| crystal | symmetry | system | experimental value | functional | bulk modulus [GPa] |
|---|---|---|---|---|---|
| zinc-blende boron phosphide | - | +2% axial strain in the [111] direction | unstrained BP (F-43m): bulk modulus = 173 GPa | PBEsol | 159 |
| chalcopyrite Ga$_{2}$PAs | - | - | - | PET-OMAD-S (machine-learned potential) | 71 |
| GaAlP$_{2}$ | P3m1, #156 | -1% axial strain in the [0001] direction | - | PBEsol | 88 |
| half-Heusler TiPtGe | F-43m | - | - | PET-OMAD-S (machine-learned potential) | 155 |
| AlBNP | R3m | +1.5% shear strain between [1-100] and [0001] | - | PBE+D3(BJ) | 172 |
| rock-salt cesium iodide | - | - | CsI (CsCl structure, Pm-3m): bulk modulus = 11.9 GPa (from equation-of-state fit, high-pressure X-ray diffraction) | LDA | 13 |
| ZnCdO$_{2}$ | P4/mmm, #123 | - | - | PBEsol | 161 |
| HfNb$_{3}$C$_{4}$ | Pm$\bar{3}$m, #221 | - | - | LDA | 318 |
| MoTiN$_{2}$ | P$\bar{6}$m2, #187 | - | - | MACE-MPA-0 (machine-learned potential) | 266 |
| zinc-blende ZnSe | F-43m | -2.4% uniaxial strain along [001] | unstrained ZnSe (zincblende, F-43m): bulk modulus = 62.4 GPa | PBEsol | 68 |
| rock-salt cesium bromide | Fm$\bar{3}$m, #225 | - | CsBr (cubic, Pm-3m): bulk modulus = 16 GPa (polycrystal, 293 K) | LDA | 17 |
| corundum-type indium(III) sulfide | - | - | In2S3 (I41/amd): bulk modulus = 63 GPa (powder, high-pressure X-ray diffraction) | PET-OMAD-S (machine-learned potential) | 77 |